MACE-MPA-0 (machine-learned potential) predicts that Ba2IrS6 (space group Fm-3m, #225) has an average volume per atom of 23.6 Å³/atom.
PBEsol gives KV2S2O (space group P4/mmm, #123) an average volume per atom of 17.2 Å³/atom.
PET-OMat-S (machine-learned potential) predicts that CoAu2Ni2 (space group I4mm, #107) has an average volume per atom of 13.7 Å³/atom.
MACE-MPA-0 (machine-learned potential) gives KBaTa2O6 (space group Fm-3m, #225) an average volume per atom of 13.6 Å³/atom.
PBEsol predicts that Ag2CoSnS4 (space group I-4, #82) ((001) biaxial strain, ε = +0.5%) has an average volume per atom of 21.5 Å³/atom.
LDA gives tetragonal CHN (at a pressure of 2 GPa) an average volume per atom of 9.4 Å³/atom.
Measurements on SiO2 (P3221) find a volume of 12.55 Å³/atom (diffraction). MACE-MPA-0+D3(BJ) (machine-learned potential) gives SiO2 (space group I41/amd) (started as anatase) an average volume per atom of 8.8 Å³/atom.
As measured, HgTe (F-43m) has a volume of 33.70 Å³/atom (diffraction). Stillinger-Weber (force field) predicts that wurtzite HgTe (space group P63mc) has an average volume per atom of 33.7 Å³/atom.
Experiment gives UAs (Fm-3m) a volume of 23.96 Å³/atom (diffraction). r²SCAN-L gives NaCl-type UAs an average volume per atom of 26.3 Å³/atom.
OFR2 gives YAuOS (space group Cmme, #67) ((001) biaxial strain, ε = -1%) an average volume per atom of 17.0 Å³/atom.
SCAN+rVV10 predicts that Y2AuIr (space group Fm-3m, #225) has an average volume per atom of 20.8 Å³/atom.
PBEsol gives Cd2SeTe (space group P-4m2, #115) (+3% uniaxial strain parallel to [100]) an average volume per atom of 31.4 Å³/atom.
SevenNet-0 (machine-learned potential) predicts that Y3Pt2In3 (space group P-62m, #189) has an average volume per atom of 23.7 Å³/atom.
r2SCAN predicts that Lu2WMo (space group P4mm) has an average volume per atom of 21.6 Å³/atom.
SevenNet-l3i5 (machine-learned potential) predicts that Sc3Rh2Ag3 (space group P-62m, #189) has an average volume per atom of 18.9 Å³/atom.
PET-MAD-S 1.6+D3(BJ) (machine-learned potential) gives In2TeSe (space group P3m1, #156) (P3m1 configuration, 17% heteroatomic pairs) an average volume per atom of 32.1 Å³/atom.
Measurements on unstrained InP (F-43m) find a volume of 25.27 Å³/atom (diffraction). PET-MAD-S 1.6 (machine-learned potential) predicts that rock-salt InP (space group Fm-3m, #225) ((001) biaxial strain, ε = -1%) has an average volume per atom of 20.4 Å³/atom.
In the lab, WC (P-6m2) shows a volume of 10.32 Å³/atom (diffraction). rSCAN gives hexagonal WC (space group P-6m2, #187) an average volume per atom of 10.4 Å³/atom.
MACE-MPA-0 (machine-learned potential) predicts that MgCdCu4P4 (space group C2/m) has an average volume per atom of 16.5 Å³/atom.
r2SCAN predicts that Cu2ZnSiO2Se2 (space group Fmm2) (at 8 GPa) has an average volume per atom of 14.4 Å³/atom.
PET-OMAD-S (machine-learned potential) gives Cd3SeTe2 (space group Immm, #71) an average volume per atom of 25.5 Å³/atom.
r2SCAN gives SrAl2S4 (space group I422, #97) an average volume per atom of 23.6 Å³/atom.
PBEsol gives WRuCu (space group I4mm, #107) ((110) biaxial strain, ε = -2%) an average volume per atom of 13.2 Å³/atom.
HSE06 predicts that NpB12 (space group Fm-3m, #225) has an average volume per atom of 7.9 Å³/atom.
r2SCAN gives UWB4 (space group Cmmm) (+3% biaxial strain in the (001) plane) (remark: doubtful) an average volume per atom of 11.0 Å³/atom.
Experiment gives LuVO4 (I41/amd) a volume of 12.80 Å³/atom (298 K, diffraction). PBEsol predicts that scheelite-type LuVO4 (space group I41/a, #88) has an average volume per atom of 11.2 Å³/atom.
In the lab, C4H8N2O3 (P21) shows a volume of 8.03 Å³/atom (90 K, diffraction). rVV10 predicts that C4H8N2O3 (space group P21, #4) has an average volume per atom of 8.0 Å³/atom.
r2SCAN predicts that Zr2Ti2Ge3 (space group C2/m) has an average volume per atom of 20.4 Å³/atom.
HSE06 predicts that Sr2CuInO3S (space group P4/nmm, #129) has an average volume per atom of 16.3 Å³/atom.
HSE06 predicts that AgAlSiTe4 (space group I-4, #82) (+0.8% uniaxial strain parallel to [001]) has an average volume per atom of 31.1 Å³/atom.
r2SCAN gives Ba2Bi2O5 (space group Ima2, #46) an average volume per atom of 19.7 Å³/atom.
SevenNet-l3i5 (machine-learned potential) gives TaHg5 (space group P4/mmm, #123) (remark: doubtful: it relaxed to a cell whose proportions differ from the given one's by over 8%) an average volume per atom of 24.3 Å³/atom.